Calculated properties

formula & space group & system & functional & remark & result & experiment \\
\hline
cadmium sulphide (CdS) & P6$_3$mc & biaxial ε$_∥$ = +1%, (10-10) plane & GLLB-SC & - & hole mass (harmonic mean over directions) 0.410 m_e & unstrained CdS (phase not stated): hole mass 0.8 m_e (weighted average) \\
ordered WS0.5Se0.5Te & P3m1 & - & LAK & - & calculated band gap 0.26 eV & - \\
willemite-II silicon nitride & - & - & PET-MAD-S 1.6 (machine-learned potential) & - & volume 9.6 Å³ per atom & Si3N4 (P63/m): volume 10.40 Å³/atom (295 K, diffraction) \\
Ti2HfCN2 & Immm & - & vdW-DF-C09 & - & density of states within about 0.2 eV of the Fermi level 0.331 states/eV per atom & - \\
AlCu & P6$_3$/mmc & - & PBE & - & volume 15.6 Å³ per atom & AlCu (C2/m): volume 14.03 Å³/atom (diffraction) \\
Mo3ReS5Se3 & P3m1 & - & rev-vdW-DF2 & - & calculated band gap 0.00 eV & - \\
zinc(II) selenide (ZnSe) & - & -2.4% axial strain in the [110] direction & PBE & - & calculated smallest direct gap 1.102 eV & unstrained ZnSe (F-43m): band gap 2.58 eV (298 K) \\
InAl2As2Sb & P3m1 & - & PET-OMat-S (machine-learned potential) & without LO-TO splitting & highest zone-center phonon 349 cm⁻¹ & - \\